{"formula": "TaNb2P3", "sg": "Immm, #71", "xc": "r2SCAN", "cell volume per atom [Å3/atom]": 16}
{"formula": "diaspore (HAlO2)", "sg": "Pnma", "xc": "PBE+D3(BJ)", "cell volume per atom [Å3/atom]": 7, "experiment": "volume 7.37 Å³/atom (diffraction)"}
{"formula": "Si5C3Ge2", "sg": "I-4m2, #119", "case": "at 4.5 GPa", "xc": "GFN1-xTB (tight binding)", "cell volume per atom [Å3/atom]": 15}
{"formula": "LaBi2TiO6", "sg": "P3m1, #156", "xc": "PBE", "cell volume per atom [Å3/atom]": 15}
{"formula": "Bi2Sb4Te9", "sg": "P-3m1", "case": "-3% biaxial strain in the (0001) plane", "xc": "PET-MAD-S 1.6+D3(BJ) (machine-learned potential)", "cell volume per atom [Å3/atom]": 32}
{"formula": "14H-SiC", "case": "-1.6% uniaxial strain along [1-100]", "xc": "r2SCAN", "cell volume per atom [Å3/atom]": 10, "experiment": "unstrained SiC (P3m1): volume 10.35 Å³/atom (diffraction)"}
{"formula": "fluorite-type LaH2", "sg": "Fm-3m, #225", "xc": "PET-MAD-S 1.6 (machine-learned potential)", "cell volume per atom [Å3/atom]": 15, "experiment": "volume 15.09 Å³/atom (diffraction)"}
{"formula": "ordered Si0.5Ge0.5", "sg": "P63/mmc, #194", "xc": "MACE-MPA-0 (machine-learned potential)", "cell volume per atom [Å3/atom]": 18}
{"formula": "ordered Ga0.5Al0.5N", "sg": "P3m1, #156", "case": "+2% uniaxial strain along [0001]", "xc": "PET-OMat-S+D3(BJ) (machine-learned potential)", "cell volume per atom [Å3/atom]": 11}
{"formula": "LaCoP4", "sg": "Pbam", "xc": "PBE", "cell volume per atom [Å3/atom]": 18}
{"formula": "Co4Cu3Al7", "sg": "P3m1, #156", "case": "+1.6% uniaxial strain along [11-20]", "xc": "MACE-MPA-0 (machine-learned potential)", "cell volume per atom [Å3/atom]": 13}
{"formula": "NbSi4C5", "sg": "R3m", "xc": "GFN1-xTB (tight binding)", "cell volume per atom [Å3/atom]": 12}
{"formula": "CuTe2I", "sg": "P21/c, #14", "xc": "PBE+D3(BJ)", "cell volume per atom [Å3/atom]": 29, "experiment": "volume 30.99 Å³/atom (diffraction)"}
{"formula": "Sc4N3F3", "sg": "C2", "case": "-2% uniaxial strain along [100]", "xc": "PBEsol", "cell volume per atom [Å3/atom]": 13}
{"formula": "wurtzite BN", "xc": "PBEsol", "cell volume per atom [Å3/atom]": 6, "experiment": "BN (F-43m): volume 5.91 Å³/atom (diffraction)"}
{"formula": "ordered Na0.5Li0.5S", "sg": "P63/mmc, #194", "case": "-0.8% uniaxial strain along [1-100]", "xc": "PBEsol", "cell volume per atom [Å3/atom]": 19}